With PBEsol, we obtain for Mg3IrGa3Ge2 (P-62m) a volume of 17 Å^3/atom.

Calculations on monoclinic ordered Cd₀.₂₅Zn₀.₇₅Se₀.₂₅S₀.₅Te₀.₂₅ (Cm, monoclinic) with Stillinger-Weber (force field) yield a volume of 24 Å^3/atom.

With r2SCAN+SOC, we obtain for SrGa2 (P6/mmm) a volume of 26 Å^3/atom.

With HSE06+D3(BJ), we obtain for trigonal ordered ZrS₀.₅Se₀.₅Te (P3m1, trigonal) (uniaxially strained by +1% along [112̄0]) a volume of 25 Å^3/atom.

With PBEsol, we obtain for orthorhombic TiNbRu₃Al (Amm2, orthorhombic) a volume of 14 Å^3/atom.

With mBEEF, we obtain for InP a volume of 26 Å^3/atom. Experimentally, it has a volume of 25.41 Å³/atom (diffraction).

With r2SCAN+D3(BJ), we obtain for triclinic Ra₃Sr₃S₂O₄ (P1̄, triclinic) a volume of 24 Å^3/atom.

Calculations on Cs2Na3H5 (C2/m) with HSE06 yield a volume of 21 Å^3/atom.

With MS1, we obtain for rhombohedral Y₂CS (R3m, rhombohedral) a volume of 19 Å^3/atom.

With WC, we obtain for LiTiRhGe (F-43m) a volume of 14 Å^3/atom.

With r2SCAN-L, we obtain for orthorhombic WAlSe₄ (Cmmm, orthorhombic) a volume of 23 Å^3/atom.

Calculations on orthorhombic CoPS (Pmn2₁, orthorhombic) with revTPSS yield a volume of 13 Å^3/atom.

With PBEsol, we obtain for orthorhombic ordered Mg₀.₈Zn₀.₂S₀.₄Se₀.₆ (Imm2, orthorhombic) a volume of 24 Å^3/atom.

Calculations on hexagonal Sc₃NiGa₃Si₂ (P6̄2m, hexagonal) with r2SCAN-L yield a volume of 16 Å^3/atom.

With SCAN, we obtain for rhombohedral ordered Cs₀.₅K₀.₅H (R3m, rhombohedral) a volume of 26 Å^3/atom.

Calculations on Pt2Mo-type VNi₂ (Immm, orthorhombic) (uniaxially strained by +3% along [001]) with PBEsol yield a volume of 11 Å^3/atom. In the lab, unstrained VNi2 (Immm) shows a volume of 11.57 Å³/atom (diffraction).

Calculations on orthorhombic NbPd₂ (Immm, orthorhombic) with PET-MAD-S 1.6 (machine-learned potential) yield a volume of 16 Å^3/atom.

Calculations on trigonal CsTlHfF₆ (P312, trigonal) with r2SCAN yield a volume of 24 Å^3/atom.

With PBEsol, we obtain for cubic SnSTe (F4̄3m, cubic) a volume of 28 Å^3/atom.

With r2SCAN+D3(BJ), we obtain for HfTa2N (P4/nmm) a volume of 15 Å^3/atom.

Calculations on VCuNi (P-6m2) with PET-OMat-S (machine-learned potential) yield a volume of 12 Å^3/atom.

With optB88-vdW, we obtain for 1T-SnSe₂ a volume of 27 Å^3/atom. As measured, it has a volume of 25.64 Å³/atom (diffraction).

With PET-OMAD-S (machine-learned potential), we obtain for Y3Tl3ZrTe8 (R-3m) a volume of 34 Å^3/atom.

Calculations on tetragonal MnCo₅Sb (P4/mmm, tetragonal) with PBEsol yield a volume of 12 Å^3/atom.